Q: What does MACE-MPA-0 (machine-learned potential) give for TiMo3N4 (space group P-6m2)?
A: The volume is 9.9 Å³ per atom.

Task: estimate the WC result for MgTiO3 (space group C2/m).
Answer: volume 10.5 Å³ per atom
In the lab, MgTiO3 (R-3) shows a volume of 10.26 Å³/atom (diffraction).

Task: estimate the PBE result for ilmenite-type ZnGeO3.
Answer: volume 10.3 Å³ per atom

Task: estimate the PET-OMAD-S (machine-learned potential) result for HfZr2Si3N8 (space group P1).
Answer: volume 11.6 Å³ per atom

Q: What does r2SCAN give for RbAuI3 (space group C2/m)?
A: The volume is 42.2 Å³ per atom.
As measured, RbAuI3 (C2/m) has a volume of 40.85 Å³/atom (295 K, diffraction).

Q: What does RPBE give for KIn2Ga (space group F-43m)?
A: The volume is 29.6 Å³ per atom.

Q: What does MACE-MPA-0 (machine-learned potential) give for CaMn2PAs (space group P3m1)?
A: The volume is 18.0 Å³ per atom.

Q: What does EAM (force field) give for Co6Fe4NiPt (space group Fmm2)?
A: The volume is 11.4 Å³ per atom.

Q: What does LDA give for LiAg (space group R-3m)?
A: The volume is 14.2 Å³ per atom.
As measured, LiAg (Pm-3m) has a volume of 15.90 Å³/atom (diffraction).

Q: What does PBE give for Ga3P2As (space group Cmc2_1)?
A: The volume is 22.1 Å³ per atom.

Q: What does PBE give for In3GaN2As2 (space group Cmm2)?
A: The volume is 20.7 Å³ per atom.

Task: estimate the r2SCAN result for ordered Mg0.25Cd0.25Hg0.5Te (space group Pmm2).
Answer: volume 35.0 Å³ per atom

Task: estimate the PET-MAD-S 1.6+D3(BJ) (machine-learned potential) result for MgSbSe3 (space group R-3).
Answer: volume 25.9 Å³ per atom

Q: What does PBEsol give for ordered Al0.25In0.5Ga0.25P (space group P-42m)?
A: The volume is 22.7 Å³ per atom.

Q: What does RPBE give for ordered K0.5Na0.5Au (space group P4/mmm)?
A: The volume is 28.5 Å³ per atom.

Q: What does PBEsol give for CuZn (space group R-3m)?
A: The volume is 12.4 Å³ per atom.
In experiments on CuZn (Pm-3m), the volume is 12.77 Å³/atom (diffraction).

Q: What does SevenNet-0 (machine-learned potential) give for KLaNb2O6 (space group P4/mmm)?
A: The volume is 13.7 Å³ per atom.

Task: estimate the PET-MAD-S 1.6 (machine-learned potential) result for Al3GaSb4 (space group P-43m).
Answer: volume 29.4 Å³ per atom

Q: What does rigid-ion Morse (force field) give for ZrGeSi4O12 (space group C222)?
A: The volume is 16.2 Å³ per atom.

Task: estimate the PBEsol result for Cs2LiGaHF5 (space group Cm).
Answer: volume 16.7 Å³ per atom

Q: What does rev-vdW-DF2 give for TaMoS4 (space group C2/m)?
A: The volume is 18.6 Å³ per atom.

Q: What does PBEsol give for KLaHf2O6 (space group I-42m)?
A: The volume is 13.5 Å³ per atom.

Task: estimate the PET-OMat-S (machine-learned potential) result for CdHg2Zn2Te5 (space group Imm2).
Answer: volume 33.7 Å³ per atom

Task: estimate the PBE+D3(BJ) result for BiSbS2I2 (space group Pmc2_1).
Answer: volume 29.3 Å³ per atom